Formula; Space group; System; Functional; Remark; Result; expt.
PbCd4S5; Imm2; -; DSH; -; calculated smallest direct gap 2.954 eV; -
Hg4SSe2Te; I-42m; -; DFT-r2SCAN; -; mean atomic volume 30.2 Å^3/atom; -
Fe5Ni7; C2/m; -; MEAM (force field); -; lowest zone-centre optic mode frequency (negative when imaginary) 127.0 cm-1; -
Cu3Au-type HfPt3; -; -; DFT-r2SCAN; -; "ν_VRH 0.293; speed of sound (longitudinal, polycrystalline) 4.574 km s⁻¹; transverse sound velocity v_t of the polycrystalline aggregate 2.475 km s⁻¹; Debye temperature from elastic wave velocities 325.8 K"; -
α-UCdO4; -; -; HSE06+BSE; doubtful; "binding energy of the lowest zero-momentum exciton 0.602 eV; excitation energy of the lowest-lying bright excitonic state 3.258 eV; real part of the complex refractive index at 589 nm with excitonic effects 2.654"; -
Zr3VSi4C8; P1; -; WC; -; density of states N(E) averaged over approximately E_F ± 0.4 eV 0.215 states/eV per atom; -
WCo3Si5; I-4m2; +0.8% biaxial strain in the (001) plane; DFT-r2SCAN; -; "density of states N(E) averaged over approximately E_F ± 0.2 eV 0.264 states/eV per atom; strain energy 1.520 meV atom⁻¹; ⟨σ_∥⟩ (tension positive) 2.502 GPa"; -
TiSnPtS6; P3m1; +1.6% biaxial strain in the (0001) plane; r²SCAN+rVV10; -; "lattice constant a 3.603 Å; unit-cell parameter c 16.69 Å; density 4.901 g/cm³; mean nearest-neighbour (NN) spacing 2.475 Å; shortest S–X distance (X in the first shell) 2.402 Å; longest center-to-vertex distance in the S coordination polyhedron 2.557 Å"; -
HSbS2; C2/m; -; SCAN+rVV10; -; "lowest photon energy hν with α ≥ 10 μm⁻¹ 2.460 eV; 589 nm reflectivity 31.16 %; refractive index at a wavelength of 589 nm 3.498; imaginary refractive index (589 nm) 0.304; refractive index at a wavelength of 193 nm 1.264; imaginary refractive index (193 nm) 1.638"; -
Cr2AlC MAX phase; P63/mmc; -; SevenNet-0 (machine-learned potential); -; B_0 179 GPa; bulk modulus = 138 GPa (polycrystal, ultrasonic speeds of sound)
Rh8Cu; I4/mmm; at 16 GPa; DFT-PBEsol; -; calculated band gap 0.00 eV; -
Co2AgCuAl6; P3m1; at 6 GPa; SCAN; -; density of states N(E) averaged over approximately E_F ± 0.2 eV 0.328 states/eV per atom; -
CdZn2HgSe3Te; Cc; -; PET-OMat-S (machine-learned potential); -; B_0 45 GPa; -
Pb2MgSn3S6; C2/m; -; DFT-PBEsol; -; "density 5.763 g/cm³; mean nearest-neighbour (NN) spacing 2.713 Å; lattice constant a 17.73 Å; unit-cell parameter b 4.051 Å; unit-cell parameter c 8.137 Å; conventional unit cell angle β 103.3 deg"; -
PbRhF6; R-3; -; SevenNet-l3i5 (machine-learned potential); -; B_0 18 GPa; -
Hf2SnO; Fdd2; -; DFT-r2SCAN; -; mean atomic volume 18.2 Å^3/atom; -